| formula | space group | case | method | remark | formation energy [eV per atom] | lab value |
|---|---|---|---|---|---|---|
| trigonal Zn2PI | P3m1 | - | PBE+D3(BJ) | - | -0.34 | - |
| monoclinic PtNiSi2 | Pm | - | DFT (r2SCAN) | - | -0.58 | - |
| orthorhombic CoCuC2 | Amm2 | - | MACE-MPA-0 (machine-learned potential) | - | 0.70 | - |
| rhombohedral IrNi3Si4 | R3 | - | PET-OMat-S (machine-learned potential) | - | -0.45 | - |
| trigonal ordered Ge0.75Si0.25 | P3m1 | - | PET-OMat-S (machine-learned potential) | - | 0.02 | - |
| SrCaRu2O6 | I-42m | - | DFT (r2SCAN) | doubtful: it includes the strain energy of another functional's geometry | -2.06 | - |
| orthorhombic ZrHfSiGe | Pmm2 | - | DFT (PBEsol) | doubtful: it includes the strain energy of another functional's geometry | -0.60 | - |
| orthorhombic ZnGaAlO4 | Imma | - | DFT (LDA) | doubtful: it includes the strain energy of another functional's geometry | -2.50 | - |
| TaVSe5 | C2/m | - | LAK | doubtful: it includes the strain energy of another functional's geometry | -0.41 | - |
| Ca3LaSi8 | P-4m2 | - | DFT (r2SCAN) | - | -0.48 | - |
| SnC2O6 | C222 | - | RPBE | - | -0.69 | - |
| SnHfS2Se2 | - | sheet | DFT (r2SCAN) | - | -0.99 | - |
| Cd3B2Sn3C2 | P-6m2 | - | AM05 | - | 0.94 | - |
| tetragonal K2TaNbO6 | P4/mmm | - | DFT (PBEsol) | - | -2.68 | - |
| trigonal TaMoSe3Te | P3m1 | - | PBE+D3(BJ) | - | -0.58 | - |
| rock-salt SnS | Fm-3m | - | BLYP | - | -0.53 | SnS (Pnma): formation enthalpy = -100 kJ/mol |
| orthorhombic Ga3Al2As2Sb3 | Imm2 | - | DFT (r2SCAN) | doubtful: it includes the strain energy of another functional's geometry | -0.32 | - |
| tetragonal ZrWSe8 | P422 | - | DFT (PBE) | - | -0.49 | - |
| tetragonal ordered Cs0.5Na0.5F | P4/mmm | - | DFT (PBE) | - | -2.46 | - |
| orthorhombic ordered Ge0.5Si0.5O2 | P2_12_12 | - | MACE-MPA-0 (machine-learned potential) | - | -2.22 | - |
| monoclinic cobalt chloride | C2/m | - | SevenNet-0 (machine-learned potential) | not the ground state; doubtful: it includes the strain energy of another functional's geometry | -0.60 | CoCl2 (hexagonal, R-3m): formation enthalpy = -312.5 kJ/mol, or -1.08 eV/atom (298 K) |
| VSi | Pnma | - | LAK | doubtful: it includes the strain energy of another functional's geometry | -0.38 | - |
| orthorhombic ordered Hf0.8Ti0.2Si | Immm | - | DFT (LDA) | doubtful: it includes the strain energy of another functional's geometry | -0.56 | - |
| monoclinic ordered MnS0.5Te0.5 | Cm | - | MACE-MPA-0 (machine-learned potential) | doubtful: it relaxed to a cell whose proportions differ from the given one's by over 8% | -0.30 | - |